Relaxed structures from a DFT study of interstitial Mo in GaP (F-43m)

They can include metastable forms and reference structures, such as a clean host or a free molecule. Learned potentials proposed many of the starting structures, and made any amorphous part.

A periodic cell (Ga27MoP27, charge +3, atomic moments summing to 2.4 μB), relaxed in r2SCAN with forces of up to 0.15 eV/Å left:
55
Lattice="-8.178 0 8.178 0 8.178 8.178 -8.178 8.178 0" pbc="T T T"
Ga -0.023 2.679 2.684
Ga -2.744 5.433 2.724
Ga -5.495 8.151 2.685
P -4.099 4.075 4.081
P -6.82 6.792 4.088
P -9.556 9.531 4.091
Ga -2.744 2.721 5.436
Ga -5.456 5.433 5.436
Ga -8.191 8.162 5.392
Ga -0.019 5.468 5.476
Ga -2.709 8.155 5.471
Ga -10.787 5.586 5.571
Ga -5.611 10.765 5.584
P -6.819 4.08 6.798
P -4.102 6.789 6.801
P -12.268 9.531 6.801
P -9.556 12.244 6.802
P -9.48 6.86 6.88
P -6.889 9.451 6.873
Ga -5.497 2.678 8.156
Ga -8.186 5.375 8.171
Ga -2.705 5.467 8.162
Ga -10.968 8.163 8.168
Ga -5.407 8.16 8.168
Ga -0.012 8.165 8.168
Ga -8.191 10.932 8.168
Ga -2.707 10.858 8.179
Ga -5.494 13.648 8.179
P -9.558 4.08 9.539
P -12.271 6.791 9.539
P -6.896 6.865 9.462
P -15.011 9.513 9.525
P -9.486 9.451 9.469
P -4.108 9.528 9.54
P -12.275 12.238 9.547
P -6.822 12.244 9.537
P -9.542 14.986 9.523
Ga -10.773 10.764 10.749
Ga -5.59 5.588 10.768
Ga -2.702 8.176 10.864
Ga -5.456 10.899 10.902
Ga -8.18 13.649 10.864
Ga -8.191 8.16 10.951
P -6.819 9.529 12.249
P -9.557 6.789 12.256
P -12.279 9.537 12.257
P -14.989 12.24 12.262
Mo -12.277 12.233 12.259
P -9.566 12.242 12.254
P -12.274 14.969 12.262
Ga -5.495 8.176 13.656
Ga -8.18 10.857 13.651
P -9.545 9.514 14.992
P -12.283 12.242 14.97
P -15.013 14.985 14.995

A periodic cell (Ga27MoP27, charge +3, atomic moments summing to 0.9 μB), relaxed in r2SCAN with forces of up to 0.15 eV/Å left:
55
Lattice="-8.178 0 8.178 0 8.178 8.178 -8.178 8.178 0" pbc="T T T"
Ga -2.703 0.016 2.689
Ga -0.027 2.684 2.69
Ga -2.738 5.435 2.72
P -4.101 4.079 4.08
P -6.815 6.799 4.09
P -9.556 9.536 4.089
Ga -2.745 2.725 5.434
Ga -5.457 5.437 5.442
Ga -8.216 8.148 5.392
Ga -5.493 0.016 5.477
Ga -0.028 5.482 5.48
Ga -10.853 5.604 5.495
Ga -5.709 10.831 5.63
P -6.821 4.072 6.797
P -4.099 6.797 6.797
P -12.27 9.537 6.802
P -9.556 12.244 6.802
P -9.504 6.806 6.857
P -6.901 9.407 6.893
Ga -10.97 8.146 8.143
Ga -5.491 2.683 8.159
Ga -8.179 5.376 8.178
Ga -2.7 5.475 8.159
Ga -5.404 8.139 8.2
Ga -0.008 8.165 8.174
Ga -8.19 10.936 8.168
Ga -2.716 10.862 8.163
Ga -5.495 13.653 8.17
P -9.563 4.07 9.533
P -12.271 6.794 9.543
P -6.847 6.796 9.507
P -9.466 9.404 9.455
P -15.014 9.523 9.526
P -4.103 9.536 9.536
P -12.243 12.22 9.521
P -6.82 12.242 9.537
P -9.546 14.995 9.528
Ga -10.713 10.827 10.661
Ga -5.508 5.547 10.861
Ga -13.659 8.188 10.878
Ga -5.455 10.897 10.904
Ga -8.182 13.656 10.864
Ga -8.156 8.139 10.95
P -9.573 12.224 12.236
P -9.563 6.8 12.254
P -6.824 9.537 12.255
P -12.27 9.606 12.264
Mo -12.267 12.109 12.271
P -15.028 12.23 12.288
P -12.273 15.029 12.263
Ga -10.895 8.186 13.64
Ga -8.192 10.866 13.644
P -9.537 9.515 14.996
P -12.301 12.219 14.957
P -15.011 14.997 14.989

A periodic cell (Ga64MoP64, charge +3, atomic moments summing to 2.4 μB), relaxed in r2SCAN:
129
Lattice="-10.904 0 10.904 0 10.904 10.904 -10.904 10.904 0" pbc="T T T"
Ga -0.016 0.019 0.018
Ga -2.708 2.711 0.018
Ga -5.423 5.427 0.009
Ga -8.208 8.212 0.011
Ga -2.708 0.019 2.71
Ga -5.437 2.729 2.727
Ga -0.014 2.712 2.711
Ga -2.726 5.44 2.727
Ga -8.174 5.459 2.736
Ga -10.902 8.195 2.728
Ga -5.455 8.178 2.736
Ga -8.191 10.905 2.728
P -4.087 4.09 4.089
P -6.813 6.818 4.094
P -9.539 9.543 4.091
P -12.265 12.268 4.09
Ga -5.421 0.015 5.422
Ga -2.725 2.729 5.438
Ga -0.007 5.428 5.424
Ga -13.621 8.213 5.421
Ga -10.902 10.905 5.439
Ga -8.206 13.629 5.424
Ga -8.174 2.739 5.457
Ga -10.894 5.459 5.457
Ga -5.449 5.453 5.451
Ga -8.177 8.181 5.452
Ga -2.734 8.178 5.456
Ga -5.455 10.898 5.456
P -6.814 4.096 6.816
P -9.536 6.818 6.817
P -4.092 6.817 6.815
P -12.263 9.539 6.816
P -6.814 9.541 6.816
P -14.996 12.274 6.816
P -9.534 12.266 6.813
P -12.27 15.002 6.814
Ga -13.595 10.942 8.149
Ga -10.935 13.602 8.144
Ga -8.208 0.014 8.209
Ga -10.903 2.729 8.193
Ga -5.455 2.738 8.174
Ga -13.623 5.427 8.207
Ga -8.179 5.453 8.18
Ga -2.734 5.459 8.175
Ga -10.895 8.178 8.175
Ga -5.451 8.181 8.179
Ga -0.008 8.213 8.21
Ga -8.175 10.899 8.175
Ga -2.727 10.905 8.192
Ga -5.422 13.629 8.208
Ga -16.211 8.34 8.324
Ga -8.332 16.221 8.331
P -9.541 4.091 9.543
P -12.262 6.817 9.536
P -6.815 6.818 9.537
P -9.54 9.543 9.541
P -4.09 9.543 9.54
P -17.718 12.274 9.537
P -12.265 12.274 9.549
P -6.812 12.266 9.535
P -14.995 14.998 9.539
P -12.27 17.723 9.536
P -14.9 9.632 9.634
P -9.628 14.904 9.631
Ga -8.192 2.729 10.904
Ga -10.903 5.441 10.904
Ga -5.456 5.459 10.895
Ga -13.595 8.147 10.939
Ga -8.175 8.178 10.896
Ga -2.727 8.195 10.903
Ga -16.385 10.942 10.939
Ga -10.897 10.902 10.898
Ga -5.438 10.906 10.903
Ga -13.637 13.643 10.897
Ga -8.142 13.602 10.937
Ga -10.935 16.39 10.936
P -12.265 4.09 12.268
P -14.997 6.817 12.272
P -9.535 6.816 12.264
P -17.718 9.539 12.271
P -6.814 9.538 12.264
P -12.267 9.553 12.268
P -20.443 12.268 12.269
P -14.985 12.273 12.269
P -9.548 12.273 12.266
P -4.088 12.268 12.267
P -17.72 15.001 12.264
P -12.266 14.99 12.268
P -6.813 15.001 12.273
P -14.998 17.722 12.264
P -9.535 17.722 12.272
P -12.266 20.446 12.268
Ga -8.205 5.428 13.623
Ga -10.938 8.148 13.596
Ga -5.42 8.213 13.622
Ga -13.637 10.903 13.638
Ga -8.147 10.942 13.596
Ga -16.39 13.601 13.598
Ga -10.897 13.643 13.637
Ga -13.598 16.39 13.599
P -9.633 9.633 14.9
P -14.903 14.903 14.905
P -12.27 6.816 14.998
P -14.993 9.542 14.995
P -17.72 12.266 15
P -12.268 12.273 14.986
P -6.815 12.274 14.998
P -20.46 14.982 14.978
P -9.538 14.998 14.996
P -17.715 17.721 15.023
P -12.263 17.722 14.999
P -14.977 20.465 14.979
Ga -8.323 8.34 16.212
Ga -16.203 16.221 16.203
Ga -10.938 10.942 16.386
Ga -13.598 13.601 16.392
P -12.269 9.539 17.72
P -14.999 12.266 17.722
P -9.537 12.274 17.72
P -17.718 15.027 17.72
P -12.262 15.001 17.721
P -20.416 17.721 17.722
Mo -17.718 17.715 17.721
P -15.02 17.721 17.718
P -17.717 20.423 17.721
P -12.267 12.268 20.445
P -17.72 17.721 20.419
P -14.975 14.981 20.463
P -20.459 20.464 20.461

A periodic cell (Ga27MoP27, charge +3, net moment 1 μB), relaxed in HSE06 with forces of up to 0.17 eV/Å left:
55
Lattice="-8.178 0 8.178 0 8.178 8.178 -8.178 8.178 0" pbc="T T T"
Ga -0.022 2.683 2.692
Ga -2.745 5.434 2.723
Ga -5.482 8.182 2.699
P -4.101 4.082 4.08
P -6.815 6.796 4.08
P -9.561 9.535 4.086
Ga -2.748 2.724 5.432
Ga -5.457 5.433 5.437
Ga -8.205 8.149 5.384
Ga -0.027 5.472 5.476
Ga -10.809 5.615 5.536
Ga -5.697 10.813 5.629
P -6.814 4.067 6.793
P -4.096 6.794 6.794
P -12.273 9.538 6.799
P -9.559 12.243 6.803
P -9.476 6.843 6.885
P -6.904 9.409 6.895
Ga -5.488 2.684 8.166
Ga -8.183 5.356 8.176
Ga -2.705 5.468 8.162
Ga -10.977 8.149 8.153
Ga -5.394 8.144 8.189
Ga -8.187 10.931 8.169
Ga -2.715 10.863 8.164
Ga -5.495 13.647 8.17
Ga -8.186 16.337 8.172
P -9.46 9.407 9.449
P -9.568 4.068 9.541
P -12.281 6.795 9.543
P -6.883 6.837 9.47
P -15.013 9.521 9.527
P -4.102 9.54 9.54
P -6.82 12.247 9.538
P -9.549 14.988 9.529
P -12.26 12.233 9.562
Ga -10.71 10.807 10.674
Ga -5.559 5.576 10.814
Ga -2.71 8.18 10.868
Ga -5.454 10.902 10.905
Ga -8.185 13.647 10.866
Ga -8.165 8.143 10.96
P -9.591 12.233 12.249
P -9.566 6.799 12.259
P -6.817 9.538 12.255
P -12.27 9.609 12.262
Mo -12.267 12.139 12.274
P -14.995 12.24 12.272
P -12.273 14.975 12.261
Ga -10.894 8.181 13.642
Ga -5.49 8.181 13.648
Ga -8.19 10.862 13.642
P -12.288 12.234 14.938
P -9.539 9.516 14.995
P -15.009 14.988 14.985

A periodic cell (Ga27MoP27, charge +3, net moment 3 μB), relaxed in HSE06:
55
Lattice="-8.178 0 8.178 0 8.178 8.178 -8.178 8.178 0" pbc="T T T"
Ga -0.011 2.683 2.695
Ga -2.74 5.424 2.724
Ga -5.49 8.157 2.692
P -4.099 4.075 4.081
P -6.817 6.787 4.084
P -9.563 9.533 4.082
Ga -2.744 2.723 5.434
Ga -5.457 5.424 5.438
Ga -8.188 8.165 5.381
Ga -0.013 5.463 5.468
Ga -2.713 8.165 5.467
Ga -10.772 5.597 5.59
Ga -5.604 10.745 5.586
P -6.823 4.067 6.797
P -4.098 6.789 6.794
P -12.275 9.532 6.793
P -9.56 12.253 6.797
P -9.465 6.879 6.893
P -6.899 9.447 6.882
Ga -5.488 2.683 8.164
Ga -8.189 5.364 8.17
Ga -2.712 5.462 8.165
Ga -10.976 8.165 8.169
Ga -5.398 8.164 8.167
Ga -8.191 10.945 8.168
Ga -2.713 10.861 8.169
Ga -5.492 13.642 8.178
Ga -8.184 16.337 8.172
P -6.912 6.883 9.447
P -9.557 4.065 9.539
P -12.273 6.788 9.543
P -9.476 9.447 9.459
P -15.007 9.519 9.526
P -4.1 9.533 9.543
P -6.818 12.247 9.543
P -9.544 14.979 9.522
P -12.276 12.245 9.566
Ga -5.607 5.595 10.747
Ga -10.777 10.745 10.75
Ga -2.708 8.163 10.865
Ga -5.454 10.899 10.905
Ga -8.185 13.643 10.866
Ga -8.193 8.164 10.962
P -9.563 6.788 12.261
P -6.817 9.535 12.258
P -12.281 9.557 12.256
P -14.965 12.245 12.262
P -9.587 12.249 12.252
Mo -12.274 12.256 12.261
P -12.277 14.943 12.26
Ga -5.494 8.164 13.649
Ga -8.194 10.861 13.645
P -9.542 9.511 14.996
P -12.284 12.249 14.953
P -15.011 14.978 14.992

A periodic cell (Ga27MoP27, charge +3, net moment 3 μB), relaxed in DD-RSH-CAM:
55
Lattice="-8.178 0 8.178 0 8.178 8.178 -8.178 8.178 0" pbc="T T T"
Ga -0.01 2.685 2.694
Ga -2.744 5.429 2.724
Ga -5.488 8.161 2.692
P -4.1 4.077 4.081
P -6.818 6.789 4.081
P -9.562 9.535 4.082
Ga -2.746 2.722 5.433
Ga -5.457 5.429 5.436
Ga -8.191 8.163 5.379
Ga -0.012 5.462 5.471
Ga -2.713 8.162 5.467
Ga -10.768 5.601 5.591
Ga -5.62 10.746 5.598
P -6.815 4.068 6.795
P -4.098 6.788 6.797
P -12.276 9.536 6.795
P -9.56 12.249 6.798
P -9.459 6.881 6.9
P -6.906 9.435 6.889
Ga -5.486 2.684 8.169
Ga -8.189 5.357 8.169
Ga -2.71 5.462 8.168
Ga -10.981 8.163 8.168
Ga -5.394 8.163 8.17
Ga -0.01 8.161 8.17
Ga -8.189 10.943 8.169
Ga -2.715 10.862 8.169
Ga -5.491 13.64 8.172
P -6.92 6.885 9.438
P -9.562 4.068 9.544
P -12.278 6.788 9.541
P -9.47 9.435 9.452
P -15.01 9.516 9.526
P -4.1 9.535 9.545
P -6.818 12.248 9.541
P -9.544 14.983 9.525
P -12.27 12.243 9.575
Ga -5.612 5.601 10.746
Ga -10.761 10.746 10.739
Ga -2.71 8.164 10.869
Ga -5.454 10.899 10.905
Ga -8.187 13.64 10.867
Ga -8.188 8.163 10.963
P -9.56 6.788 12.26
P -6.814 9.535 12.258
P -12.278 9.566 12.258
P -14.96 12.244 12.266
Mo -12.277 12.244 12.259
P -9.594 12.246 12.252
P -12.276 14.94 12.26
Ga -5.49 8.165 13.648
Ga -8.191 10.862 13.644
P -12.284 12.245 14.943
P -9.545 9.516 14.992
P -15.011 14.982 14.992

A periodic cell (Ga27MoP27, charge +3, net moment 1 μB), relaxed in DD-RSH-CAM:
55
Lattice="-8.178 0 8.178 0 8.178 8.178 -8.178 8.178 0" pbc="T T T"
Ga -0.017 2.686 2.694
Ga -2.745 5.429 2.726
Ga -5.485 8.169 2.697
P -4.101 4.073 4.08
P -6.814 6.793 4.083
P -9.561 9.534 4.081
Ga -2.748 2.716 5.433
Ga -5.455 5.429 5.436
Ga -8.194 8.161 5.381
Ga -0.023 5.467 5.473
Ga -2.714 8.171 5.464
Ga -10.775 5.598 5.564
Ga -5.639 10.769 5.586
P -6.814 4.069 6.796
P -4.096 6.79 6.795
P -12.28 9.536 6.798
P -9.566 12.247 6.797
P -9.469 6.869 6.894
P -6.903 9.436 6.888
Ga -5.489 2.684 8.173
Ga -8.186 5.36 8.172
Ga -2.709 5.462 8.168
Ga -10.983 8.16 8.165
Ga -5.391 8.16 8.172
Ga -8.188 10.946 8.167
Ga -2.713 10.866 8.161
Ga -5.492 13.643 8.17
Ga -8.188 16.336 8.172
P -9.565 4.07 9.54
P -12.278 6.79 9.545
P -6.899 6.868 9.452
P -9.469 9.434 9.45
P -15.014 9.517 9.528
P -4.095 9.537 9.539
P -6.814 12.247 9.542
P -9.546 14.984 9.528
P -12.266 12.239 9.576
Ga -10.748 10.763 10.737
Ga -5.598 5.58 10.778
Ga -2.712 8.164 10.871
Ga -5.454 10.893 10.904
Ga -8.182 13.644 10.868
Ga -8.181 8.158 10.959
P -9.564 6.794 12.258
P -6.817 9.534 12.26
P -12.275 9.58 12.259
Mo -12.274 12.212 12.265
P -9.585 12.247 12.251
P -14.984 12.25 12.268
P -12.273 14.94 12.262
Ga -5.487 8.164 13.644
Ga -8.19 10.864 13.643
P -12.288 12.248 14.937
P -9.54 9.514 14.992
P -15.011 14.985 14.988
